Computed values

Calculations on Be3Mn4Si3O12S (P-43n) with rev-vdW-DF2 yield a bulk modulus K of 115 GPa. Experiment gives it a bulk modulus of 111 GPa (helvite, single crystal, single-crystal compression).

Calculations on α-Fe2O3 (R-3c) with optB86b-vdW yield a bulk modulus K of 177 GPa. Experiment gives it a bulk modulus of 225 GPa (corundum type (alpha), single crystal, single-crystal XRD compression).

Calculations on calcite-type CoCO3 with PET-OMat, Reuss's bound at 300 K, on a structure that the potential relaxed and DFT didn't yield a bulk modulus K of 106 GPa. Experimentally, it has a bulk modulus of 125 GPa.

Calculations on cubic NiO with vdW-DF3-opt2 yield a bulk modulus K of 208 GPa. Experimentally, NiO (Fm-3m) has a bulk modulus of 195 GPa (bunsenite, adiabatic, compression data refitted with Birch-Murnaghan equation).

With PET-OMAD, Reuss's bound at 300 K, on a structure that the potential relaxed and DFT didn't, we obtain for InP a bulk modulus K of 64 GPa. As measured, InP (F-43m) has a bulk modulus of 71.1 GPa (zincblende, 300 K, derived from measured elastic constants, ultrasonic wave velocity).

With rVV10, we obtain for α-GaAsO4 a bulk modulus K of 38 GPa.

With rev-vdW-DF2, Reuss's bound, as under hydrostatic pressure, we obtain for strontianite (SrCO3) (Pnma) a bulk modulus K of 60 GPa. In the lab, it shows a bulk modulus of 64 GPa (Brillouin scattering).

Calculations on hexagonal LuMnO3 (P6_3cm) with RPBE yield a bulk modulus K of 145 GPa.

With PBE0, we obtain for otavite (CdCO3) (R-3c) a bulk modulus K of 101 GPa. When it is measured, the bulk modulus is 97 GPa (calcite structure, powder, 300 K, high-pressure energy-dispersive XRD).

With rVV10, we obtain for wulfenite (PbMoO4) (I4_1/a) a bulk modulus K of 74 GPa. In experiments on PbMoO4 (I41/a), the bulk modulus is 70.8 GPa (wulfenite, single crystal, 298 K, adiabatic).

Calculations on alpha-Ti (P6_3/mmc) with PET-MAD, Reuss's bound at 300 K, on a structure that the potential relaxed and DFT didn't yield a bulk modulus K of 98 GPa. In the lab, it shows a bulk modulus of 105 GPa (hexagonal).

With AM05, we obtain for Ca2Fe2O5 (Pnma) a bulk modulus K of 125 GPa.

With DFT-PBE, we obtain for alpha-BeH2 a bulk modulus K of 23 GPa.

Calculations on rock-salt NaCl (Fm-3m) with rVV10 yield a bulk modulus K of 29 GPa. When NaCl (Fm-3m) is measured, the bulk modulus is 24 GPa (NaCl structure, 298 K, adiabatic).

Calculations on rutile GeO2 (P42/mnm) with vdW-DF-cx, Reuss's bound, as under hydrostatic pressure yield a bulk modulus K of 222 GPa. Experiment gives it a bulk modulus of 250 GPa (rutile type).

Calculations on inverse spinel NiFe2O4 (Imma) with PBE0 yield a bulk modulus K of 201 GPa. In the lab, NiFe2O4 (Fd-3m) shows a bulk modulus of 187.7 GPa (polycrystal, 298 K, adiabatic).